1. tetragonal Co2Cu2In2TiZr [P-4m2, no. 115], +1.6% isotropic strain within the (110) plane: DFT (PBEsol) density of electronic states g(E) within roughly 0.2 eV on either side of the Fermi level 0.925 states/eV per atom, strain energy 4.012 meV per atom, average in-plane stress (tensile positive) 2.694 GPa
2. trigonal CdI6Sr2 [P-31m, no. 162], under an applied pressure of 4.5 GPa: B1WC computed band-gap energy 3.0 eV
3. half-Heusler BiCuMg [F-43m, no. 216], under an applied pressure of 3 GPa: WC density of electronic states g(E) within roughly 0.2 eV on either side of the Fermi level 0.179 states/eV per atom, avg. Fermi velocity vF 8.029 10⁵ m/s
4. Ca2Ge2PAs3 [C2]: DFT (PBEsol) average distance from the Ca site to its 4 nearest neighbors 2.929 Å
5. tetragonal Cl2Li4O [I4/mmm, no. 139]: r2SCAN-L volume per atom 13 Å^3/atom
6. cubic Ca4Po3Te [Pm-3m, no. 221], +3.6% biaxial strain parallel to (001), zero out-of-plane strain: DFT (PBEsol) strain energy 23.00 meV per atom, average in-plane stress (tensile positive) 2.804 GPa
7. trigonal GeS [P3m1, no. 156]: PBEsol on HSE06 bands with spin–orbit coupling μh (strain-plane average, 300 K) 21.07 cm²/(V s), μp normal to the strained plane at 300 K 101.3 cm²/(V s) [experimental value: GeS (orthorhombic, Pnma): hole mobility = 90 cm²/(V s)]
8. tetragonal CuRhTa6W4 [I4/mmm, no. 139]: hybrid DFT (HSE06) formation energy per atom -0.1 eV per atom
9. orthorhombic GeMg2O4 [Imma, no. 74], uniaxial strain ε = +2% along [001]: hybrid DFT (HSE06) computed band-gap energy 4.9 eV [experimental value: GeMg2O4 (spinel, Fd-3m): optical gap = 5.1 eV (film, spectroscopic ellipsometry)]
10. monoclinic AsP3Sn4Sr4 [Cm, no. 8]: DFT (PBEsol) crystal density 4.965 g/cm³, avg. NN distance rNN 2.800 Å, lattice parameter along the a axis 8.336 Å, b 8.355 Å, length of lattice vector c 9.765 Å, conventional unit cell angle β 102.3 °
11. tetragonal Cu3Mg2W [P4/mmm, no. 123]: DFT (r2SCAN) crystal density 8.149 g/cm³, avg. NN distance rNN 2.682 Å, lattice parameter along the a axis 2.823 Å, length of lattice vector c 10.82 Å, average distance from the Cu site to its 12 nearest neighbors 2.734 Å
12. mohite (Cu2S3Sn): HISS computed smallest direct gap 1.411 eV
13. cubic Ga2IrLi [Fm-3m, no. 225]: DFT (PBEsol) lattice parameter along the a axis 6.016 Å, crystal density 10.33 g/cm³, avg. NN distance rNN 2.605 Å [experimental value: a = 6.004 Å (diffraction)]
14. tetragonal IrTa [P4/mmm, no. 123]: WC density of electronic states g(E) within roughly 0.2 eV on either side of the Fermi level 0.724 states/eV per atom, avg. Fermi velocity vF 6.486 10⁵ m/s
15. tetragonal Al5Co4InNi2 [I4/mmm, no. 139]: DFT (PBEsol) incompressibility 178 GPa
16. rhombohedral Mg3O8Sb2 [R-3m, no. 166]: DFT (LDA) (remark: doubtful: it includes the strain energy of another functional's geometry) formation energy per atom -2.3 eV per atom
17. tetragonal Ge2NiPd2Ru [P-4m2, no. 115], uniaxial strain ε = +1% along [001]: HISS volume per atom 14 Å^3/atom
18. Mg3PtCu2 [P4/mmm]: MACE-MPA-0 (machine-learned potential) formation energy per atom -0.4 eV per atom
19. LaLuV2O8 [I-4m2]: HISS volume per atom 14 Å^3/atom
20. trigonal MoTa5 [P-3m1, no. 164]: SevenNet-0 (machine-learned potential) volume per atom 18 Å^3/atom
21. Rb2GeF4Br2 [I4/mmm]: PBEsol+D3(BJ) orientationally averaged effective hole mass (harmonic average) 3.327 m_0
22. orthorhombic InMg2Rh3 [Cmmm, no. 65]: optB88-vdW density of electronic states g(E) within roughly 0.2 eV on either side of the Fermi level 0.418 states/eV per atom
23. AuSbF6 [R-3]: hybrid DFT (HSE06) lowest zone-centre optic mode frequency (negative when imaginary) 35.22 cm^-1
24. TlHfS2Cl [P21/m], -1.5% uniaxial strain along [010]: DFT (PBEsol) (remark: without LO-TO splitting) ω_max(Γ) 331 cm^-1